DFT results

crystal, symmetry, case, functional, result, expt.
MnPtCo2Ni4, Pmm2, on the lattice of MnFeCo2Ni4, DFT-PBEsol, mean distance to the nearest neighbour 2.421 Å; mean distance from the Pt site to its 12 nearest neighbours 2.503 Å, -
Li3Ag, Fm-3m, -, DFT-PBEsol, density 3.259 g/cm³; mean distance to the nearest neighbour 2.772 Å; lattice constant a 6.401 Å; mean distance from the Ag site to its 8 nearest neighbours 2.772 Å, a = 6.515 Å (X-ray powder diffraction)
Mn2OS, P-6m2, at 10 GPa, DFT-PBEsol, density of states within about 0.2 eV of the Fermi level 0.624 states/eV per atom; mean Fermi velocity 2.714 10⁵ m/s; spin polarisation near the Fermi level -56.18 %; largest spin moment on one atom 2.230 μB, -
Ni2GeSi, P2_1/m, -1% biaxial strain in the (001) plane, optB88-vdW, density of states within about 0.2 eV of the Fermi level 0.277 states/eV per atom, -